In2O3 in R-3c, rhombohedral, under 15 GPa pressure | DFT (PBE) | theoretical lowest direct band-gap energy E_dir 1.719 eV [measured: In2O3 (cubic, Ia-3) at ambient pressure: band gap 2.8 eV]
zinc-blende SnC | DFT (PBE) | theoretical lowest direct band-gap energy E_dir 0.646 eV
K2TaBiO6 in Fm-3m | GW (G₀W₀@PBEsol) | theoretical lowest direct band-gap energy E_dir 1.909 eV
Al5GaP6 in P31m, -1.6% biaxial strain in the (0001) plane | hybrid DFT (HSE06) | theoretical lowest direct band-gap energy E_dir 2.776 eV
Ga3Al2As4Sb in R3m, rhombohedral, under biaxial strain of +0.8% in the (0001) plane | DFT (r2SCAN) | theoretical lowest direct band-gap energy E_dir 0.362 eV
H2CdO2 in P-3m1, trigonal, -0.5% [0001] uniaxial strain | GW (G₀W₀@PBE) | theoretical lowest direct band-gap energy E_dir 3.766 eV
ordered Sc0.625In0.375N in Pmm2, orthorhombic | B3LYP | theoretical lowest direct band-gap energy E_dir 2.508 eV
Ta2O5 in Cmmm | DFT (PBE) | theoretical lowest direct band-gap energy E_dir 2.904 eV [measured: Ta2O5 (Amm2): band gap 4.0 eV (powder, diffuse reflectance)]
S in P3221, trigonal | hybrid DFT (HSE06) | theoretical lowest direct band-gap energy E_dir 3.145 eV
CaCl2-type CaBr2 in Pnnm | DFT (PBEsol) | theoretical lowest direct band-gap energy E_dir 4.503 eV
Pb3Zr2TiO9 in Amm2, orthorhombic, (100)-plane biaxial strain: -4.5%, cell clamped out of plane | DFT (r2SCAN) | theoretical lowest direct band-gap energy E_dir 3.126 eV
K6ZnTe4 in P63mc, hexagonal | DFT (PBE) | theoretical lowest direct band-gap energy E_dir 1.616 eV
Bi2Sb2SeTe5 in Cm | PBE+D3(BJ) (remark: doubtful: the gap is so narrow that the bands may be crossed or inverted) | theoretical lowest direct band-gap energy E_dir 0.041 eV
Cu2Se in Pn-3m, cubic | DFT-LDA | theoretical lowest direct band-gap energy E_dir 1.695 eV [measured: Cu2Se (fluorite, Fm-3m): band gap 1.2 eV (300 K, direct, uncertain)]
NaCl-type NaBr, under biaxial strain of -2.4% in the (001) plane | HSE06@PBE | theoretical lowest direct band-gap energy E_dir 5.418 eV [measured: unstrained NaBr (rock-salt, Fm-3m): band gap 7.5 eV (approximate)]
SiWO5 in I4mm, tetragonal, under 3 GPa pressure | revPBE | theoretical lowest direct band-gap energy E_dir 1.748 eV
ordered Sn0.5Ge0.5S2, sheet | HSE06+D3(BJ) | theoretical lowest direct band-gap energy E_dir 1.993 eV
Ge2SiN4 in R3m | DFT (PBEsol) | theoretical lowest direct band-gap energy E_dir 1.808 eV
C in Fd-3m, +3.6% biaxial strain in the (001) plane | GW (G₀W₀@PBE) | theoretical lowest direct band-gap energy E_dir 6.411 eV [measured: unstrained C (diamond, Fd-3m): smallest direct gap 7.3 eV (Γ25'v to Γ15c)]
ordered Sn0.25Si0.75O2 in C2, monoclinic | HSE06@PBE | theoretical lowest direct band-gap energy E_dir 5.291 eV
zinc-blende GaN in F-43m, cubic, under 4 GPa pressure | HSE06@PBE | theoretical lowest direct band-gap energy E_dir 2.933 eV [measured: GaN (cubic, F-43m) at ambient pressure: band gap 3.3 eV]
perovskite SrBiO3, under biaxial strain of +1.5% in the (001) plane | HSE06@PBE | theoretical lowest direct band-gap energy E_dir 1.835 eV
InBN2 in Pmma, orthorhombic | rev-vdW-DF2 | theoretical lowest direct band-gap energy E_dir 0.298 eV
Cd3Sb2 in Pn-3m | hybrid DFT (HSE06) (remark: doubtful: the k-points may have missed a band edge, or a crossing of bands) | theoretical lowest direct band-gap energy E_dir 0.330 eV
CsRbSiBrI5 in Imm2, orthorhombic | HSE06@PBE | theoretical lowest direct band-gap energy E_dir 1.048 eV
SnSSe, sheet | HSE03 | theoretical lowest direct band-gap energy E_dir 1.124 eV
rutile TiO2 in P42/mnm, tetragonal, under biaxial strain of -1.5% in the (110) plane | GW (G₀W₀@PBE) | theoretical lowest direct band-gap energy E_dir 3.332 eV [measured: unstrained TiO2 (rutile, P42/mnm): smallest direct gap 3.2 eV]
NaCl-type SnTe, same cell size and shape as BiTe | LAK | theoretical lowest direct band-gap energy E_dir 0.472 eV [measured: unstrained SnTe (NaCl type, Fm-3m): band gap 0.18 eV (at L)]
ordered Hf0.75Zr0.25O2 in Amm2, orthorhombic, +2% strain along [001], no Poisson relaxation | HSE06@PBE | theoretical lowest direct band-gap energy E_dir 6.532 eV
ZrSiC2 in P63mc | HSE06@PBE | theoretical lowest direct band-gap energy E_dir 1.649 eV
Sn3PtS7Se in R3m | HSE06@PBE | theoretical lowest direct band-gap energy E_dir 1.464 eV
ordered GaTe0.75S0.25 in Cmmm, orthorhombic | HSE06@PBE (remark: doubtful: the step to a band edge, which was taken from another method's bands, may not hold here) | theoretical lowest direct band-gap energy E_dir 0.551 eV